| compound | space group | system | method | ionization energy [eV] | expt. |
|---|---|---|---|---|---|
| rhombohedral GeSe | R3m | (11-20) surface, 21.5 Å film | r2SCAN meta-GGA | 4.7 | GeSe (orthorhombic layered, Pnma): ionisation energy 5.48 eV (XPS) |
| InGaPAs | - | (11-20) film, about 8 Å thick (on the ordered crystal's own axes) | r²SCAN+rVV10 | 5.5 | - |
| zinc-blende HgSe | F-43m | (110) surface, 4.3 Å film | r²SCAN+rVV10 | 5.6 | HgSe (F-43m): ionisation energy 5.8 eV (photoelectric threshold) |
| (0001) ilmenite lithium niobate surface | - | film thickness 18.9 Å | PBE+D2 | 6.7 | - |